Computed values

compound & space group & case & method & remark & result & measured \\
\hline
keatite (silica) & - & - & r2SCAN+rVV10 & - & ρ 2.54 g/cc; E_hull (compound itself excluded from the hull) 17 meV/atom; cohesive energy of the solid 6.54 eV per atom & SiO2 (crystalline silica): density = 2.66 g/cm³; SiO2 (phase not stated): cohesive energy = 6.43 eV per atom (heats of formation) \\
ilmenite-type lithium metaarsenate & - & - & HSE06 & - & εs 10.1 & - \\
high-temperature cubic potassium perchlorate & - & - & r2SCAN+rVV10 & - & rigidity modulus 12 GPa; Young's modulus of elasticity 30 GPa & - \\
orthorhombic yttrium chromite & - & - & r2SCAN & - & average volume per atom 10.9 Å³/atom & - \\
MgGa2S4 (magnesium thiogallate) & P-3m1 & - & HSE06 & - & theoretical lowest direct bandgap 2.30 eV & - \\
rubidium platinum carbide (Rb2PtC2) & P-3m1 & (10-10) facet & r2SCAN & - & E_vac − E_VBM 1.60 eV & - \\
calcium hafnium oxide (Ca2HfO4) & Pbam & - & r2SCAN & without LO-TO splitting & highest-frequency Γ mode without LO–TO splitting 665 cm⁻¹ & - \\
alpha-GeSe & Pnma & - & r2SCAN+D4 & - & average volume per atom 23.9 Å³/atom & volume = 22.57 Å³/atom (diffraction) \\
barium monoferrite (BaFe2S4) & I4/m & - & r2SCAN & - & largest atom-resolved magnetic moment 3.17 μB; magnetisation μ0M 0.00 T & - \\
Cu2HgSiTeS3 & Cm & - & r2SCAN & - & bulk elastic modulus 69 GPa & - \\
Mg3Ni2Ga intermetallic & Fd-3m & double counting: fixed, bands: pbesol, kelvin: 600 & PBEsol+DMFT at 600 K with a fixed double counting & - & relative change in resistivity for a tenfold reduction in the assumed scattering rate 87 % & - \\
Mg5Au4Bi & P4/mmm & gap: HSE06, wavelength: 193, period: 100, width: 30, height: 150 & Meep, on PBEsol & - & wire grid polarizer contrast ratio at 193 nm 6.2 dB; WGP transmittance at 193 nm 21 % & - \\
cesium zirconium tungsten oxide (Cs2ZrW3O12) & C2 & (110) facet & r2SCAN+rVV10 & - & surface energy 0.99 J m⁻² & - \\
LiAcBi intermetallic & P4/nmm & - & r2SCAN+rVV10 & - & transport spin polarization (negative if minority spins dominate) 0.00 %; rms Fermi velocity 1.71 10⁵ m/s; smallest principal plasma frequency 0.51 eV; resistivity–MFP product 206.1 10⁻¹⁶ Ω m²; best-axis resistivity scaling figure of merit ρ0 × λ 172.3 10⁻¹⁶ Ω m²; highest ρλ among the transport axes 339.5 10⁻¹⁶ Ω m² & - \\
Si(CN2)2 (silicon dicarbodiimide) & Pn-3m & - & HSE06 & - & theoretical lowest direct bandgap 5.56 eV & - \\
barium indium arsenide (BaIn2As2) & P2/m & (001) facet & r2SCAN & - & surface energy 0.43 J m⁻² & - \\